DFT results

| Formula | Space group | System | Theory | Remark | Theoretical minimum direct energy gap [eV] | expt. |
|---|---|---|---|---|---|---|
| ordered Mg₀.₇₅Zn₀.₂₅O | R3̄m | - | r2SCAN+rVV10 | - | 4.160 | - |
| ordered GaP₀.₆₂₅As₀.₃₇₅ | Pm | - | PBE+D3(BJ) | - | 1.050 | - |
| Ge₂SbAlS₅ | - | two-dimensional crystal, under an in-plane biaxial strain of +1.6% | PBE | - | 0.873 | - |
| Cs2SnCl6 | Fm-3m | - | AM05 | - | 2.522 | optical gap = 4.53 eV (powder, diffuse reflectance) |
| In2GaAlO6 | P-6m2 | -3% biaxial strain in the (0001) plane | HSE06@PBE | - | 3.736 | - |
| Mg₂HfSnO₆ | R3 | - | PBEsol+U | - | 3.663 | - |
| BC₂N | Pmm2 | [010] axis strained by +4.5%, remaining dimensions unchanged | GW (G0W0@PBE) | - | 2.594 | - |
| Li₆TeO₆ | R3̄ | (0001)-plane biaxial strain: +1.2% | HSE06@PBE | - | 5.070 | - |
| LiNO₃ | R3̄c | +1% axial strain in the [112̄0] direction | GW (G0W0@PBE) | - | 7.094 | - |
| GaAlN2 | P3m1 | -3% biaxial strain in the (0001) plane | GW (G0W0@PBEsol) | - | 3.796 | - |
| AlN | P6₃/mmc | optimized from the NiAs prototype | HSE06+D3(BJ) | - | 6.583 | AlN (F-43m): smallest direct gap = 5.93 eV (film, spectroscopic ellipsometry) |
| BAs | P6̄m2 | - | rev-vdW-DF2 | - | 0.668 | BAs (F-43m): smallest direct gap = 4.12 eV (298 K, ellipsometry) |
| ordered Ge₀.₁₂₅Si₀.₈₇₅ | P4̄3m | -2% axial strain in the [111] direction | GW (G0W0@PBE) | - | 0.665 | - |
| 2H-WTe₂ | - | - | HSE06 | - | 1.466 | - |
| Ba₃Ti₂O₇ | Fmm2 | (001)-plane biaxial strain: +2% | r2SCAN+rVV10 | - | 2.684 | - |
| WZ InP | - | - | PBEsol | - | 0.649 | InP (P63mc): band gap = 1.42 eV (nanostructure, 300 K, photoluminescence) |
| ordered SnS₁.₅Se₀.₅ | P3m1 | at a pressure of 1 GPa | HSE06@PBE | - | 1.684 | - |
| ordered InGa₀.₅Al₀.₅S₃ | R3 | - | PBE0@PBE | - | 2.369 | - |
| CsLaSn₂O₆ | I4̄2m | - | PBE | - | 0.461 | - |
| SnGeO₃ | Cm | - | HSE06@PBE | doubtful: the step to a band edge, which was taken from another method's bands, may not hold here | 0.468 | - |
| BiSbO4 | Cmmm | -1.6% biaxial strain in the (001) plane | HSE06@PBE | - | 2.825 | - |
| rutile-type ZrO₂ | - | (001)-plane biaxial strain: +1% | HSE06@PBE | - | 5.605 | unstrained ZrO2 (monoclinic, P21/c): smallest direct gap = 5.3 eV (electron energy loss spectroscopy) |
| SrAl₂HfO₆ | R32 | - | HSE06@PBE | - | 5.640 | - |
| GaAl₂BN₄ | P3m1 | - | LDA | - | 3.518 | - |
| SnSi₅ | Imm2 | (001)-plane biaxial strain: -1% | HSE06@PBE | - | 1.126 | - |
| SrTiO3 | Amm2 | +1.6% uniaxial strain along [100] | HSE06 | doubtful: the cell may not be fully relaxed | 3.739 | unstrained SrTiO3 (cubic perovskite, Pm-3m): smallest direct gap = 3.75 eV (Γ-Γ) |
| α-cristobalite SiO₂ | P4₁2₁2 | [001] axis strained by +2%, remaining dimensions unchanged | HSE06@PBE | - | 7.393 | unstrained SiO2 (P42/mnm): optical gap = 8.75 eV (single crystal, 290 K, optical absorption threshold) |
| Hf₂TiO₆ | P3̄m1 | in the unit cell of Hf₂ZrO₆ | r2SCAN | - | 2.221 | - |
| ordered CdS₀.₇₅Se₀.₂₅ | P3m1 | - | HSE06@PBE | - | 1.498 | - |
| Rb5NaSe3 | P-62m | - | HSE06@PBE | - | 1.923 | - |
| tetragonal PbTiO3 | P4mm | +1.6% uniaxial strain along [110] | HSEsol | - | 3.281 | - |
| rhombohedral perovskite LaAlO₃ | - | - | HSE06 | - | 5.544 | band gap = 5.6 eV (perovskite) |